Simulation summary

Task: estimate the GGA-PBEsol result for Nb5Si3 (I4/mcm, No. 140) (+1% biaxial strain parallel to (001)).
Answer: average volume per atom 16.0 Å^3/atom
As measured, unstrained Nb5Si3 (I4/mcm) has a volume of 15.91 Å³/atom (diffraction).